According to N12-SX, ordered Ge0.75Si0.25 in P3m1, trigonal (biaxially strained by +2% in the (0001) plane) has a theoretical smallest direct gap of 0.454 eV.
According to r2SCAN meta-GGA, TaMo3Au2 in Amm2, orthorhombic has a density of 14.50 g/cm³, a mean distance to the nearest neighbour of 2.731 Å, a lattice constant a of 3.338 Å, a lattice constant b of 4.331 Å, a lattice constant c of 13.66 Å and a mean distance from Ta to its 12 nearest neighbours of 2.892 Å.
According to DFT (PBEsol), LaCo2B2 in I4/mmm, tetragonal (biaxially strained by -2% in the (001) plane) has a lowest optical phonon at the zone centre (negative if imaginary) of 128.9 cm⁻¹, a resistivity from phonons at 300 K (in the basal plane) of 22.82 μΩ cm, a resistivity from phonons at 300 K (along c) of 14.56 μΩ cm, an electron-phonon coupling constant λ of 0.314 and an electrons' mean free path at 300 K of 7.391 nm. In the lab, unstrained LaCo2B2 (I4/mmm) shows a resistivity of 70 μΩ cm (polycrystal, 300 K, DC four-probe).
At the DFT (PBEsol) level, Ba2CeRuO6 in Fm-3m shows an energy of formation of -2.6 eV/atom.
According to CAM-B3LYP, ordered GaAs0.5Sb0.5 in Cm, monoclinic ([100] axis strained uniaxially by -3%) has a theoretical band gap of 3.0 eV. Experimentally, unstrained GaAs0.5Sb0.5 (alloy, F-43m) has a band gap of 0.81 eV.
According to DD-r2SCANH, ordered Cs1.5Rb0.5TlInTe2 in Pm, monoclinic has a theoretical band gap of 2.0 eV.
According to WC, wurtzite BP (biaxially strained by +0.75% in the (11-20) plane) has an energy relative to the unstrained cell of 1.837 meV/atom and a mean in-plane stress, positive in tension of 3.249 GPa.
At the MACE-MPA-0 (machine-learned potential) level, TaNiSi in F-43m, cubic (pressurized to 5 GPa) shows a volume of 15 Å³/atom.
At the DFT-LDA level, AlTe in R3m (at 3 GPa) shows a volume of 27 Å³/atom.
According to r2SCAN meta-GGA, WPt2Cu in P4/mmm, tetragonal has a volume of 14 Å³/atom.
According to r2SCAN meta-GGA, LaZn2Al2 in P4/mmm, tetragonal (using the SrZn2Al2 cell parameters) has a resistivity times mean free path, ρλ (along c) of 26.71 10⁻¹⁶ Ω m².
At the DFT (PBEsol) level, KTlH2F4 in I422 shows a bulk modulus of 30 GPa.
According to r2SCAN meta-GGA, PdAu2Zn2 in R-3m, rhombohedral (-1.5% (0001) biaxial strain, out-of-plane dimension fixed) has a mean distance to the nearest neighbour of 2.590 Å, a shortest distance from Au to its first shell of neighbours of 2.583 Å and a longest distance from Au to its first shell of neighbours of 3.255 Å.
According to rMS-RPBEl, V2Zn2C in R-3m has a volume of 13 Å³/atom.
According to r2SCAN meta-GGA, Al5N3PAs in Imm2 (remark: without LO-TO splitting) has a top optical phonon of 669 cm-1.
At the DD-RSH-CAM level, MgAl2TiO6 in R3 (-3.6% uniaxial strain along [0001]) shows a theoretical band gap of 7.0 eV.
According to HSE06 hybrid DFT, Li2HgGeS2Se2 in C2, monoclinic has a volume of 23 Å³/atom.
At the MACE-MPA-0 (machine-learned potential) level, Ba2RuTlO6 in Fm-3m, cubic (remark: not the ground state) shows a shear modulus (Hill average) of 47.21 GPa, a Young's modulus (Hill average) of 123.9 GPa, an elastic constant C11 of 177.8 GPa, an elastic constant C12 of 75.58 GPa, an elastic constant C44 of 44.79 GPa and a Poisson's ratio (Hill average) of 0.312.
At the DFT-LDA level, Pt5Au in P4/mmm, tetragonal shows a lowest optical phonon at the zone centre (negative if imaginary) of 52.50 cm⁻¹.
According to HSE06 hybrid DFT, Ba2OPo in P4/nmm has a theoretical smallest direct gap of 2.430 eV, a hole mass (harmonic mean over directions) of 0.456 m_e, a shear modulus (Hill average) of 16.25 GPa, a Young's modulus (Hill average) of 42.24 GPa, an elastic constant C11 of 59.07 GPa and an elastic constant C12 of 43.88 GPa.
According to r2SCAN meta-GGA, Zr3N2 in R-3m has a lowest optical phonon at the zone centre (negative if imaginary) of 101.1 cm⁻¹.
At the r2SCAN meta-GGA level, BeZnSe2 in P-4m2, tetragonal shows a theoretical band gap of 3.0 eV.
According to revTPSS, MgSe in R3m, rhombohedral ([1-100] axis strained uniaxially by +3%) has an energy relative to the unstrained cell of 3.264 meV/atom and a uniaxial stress, positive in tension of 1.350 GPa.
At the DFT (PBEsol) level, PdV in Pm-3m shows an energy of formation of 0.1 eV/atom.
At the DFT (PBEsol) level, ordered Ga0.75Al0.25N in R-3m, rhombohedral (remark: without LO-TO splitting) shows a top optical phonon of 709 cm-1.
According to r2SCAN meta-GGA, PbMg4Se5 in Imm2 has a theoretical band gap of 1.8 eV.
According to PET-OMat-S (machine-learned potential), NbIrCoAl in F-43m has a longitudinal speed of sound in a polycrystal of 5.381 km/s, a transverse speed of sound in a polycrystal of 2.640 km/s and an elastic Debye temperature of 361.0 K.
At the DFT (PBEsol) level, La2Ni2SiAs in P-6m2, hexagonal shows a volume of 20 Å³/atom.
According to rVV10, Ti2MoS5Se in P3m1, trigonal has a density of states within about 0.2 eV of the Fermi level of 0.324 states/eV per atom, a shear modulus (Hill average) of 29.96 GPa, a Young's modulus (Hill average) of 73.61 GPa, an elastic constant C11 of 140.0 GPa, an elastic constant C12 of 27.28 GPa and an elastic constant C13 of 17.05 GPa.
According to DFT-LDA, Zr3Te4Se2 in Cm has a volume of 27 Å³/atom.
At the rMS-RPBEl level, TaV2Mo5 in I4/mmm shows a density of states within about 0.2 eV of the Fermi level of 0.543 states/eV per atom.
At the PET-OMAD-S (machine-learned potential) level, TiNbCu2Si4 in P4mm, tetragonal shows an energy of formation of -0.5 eV/atom.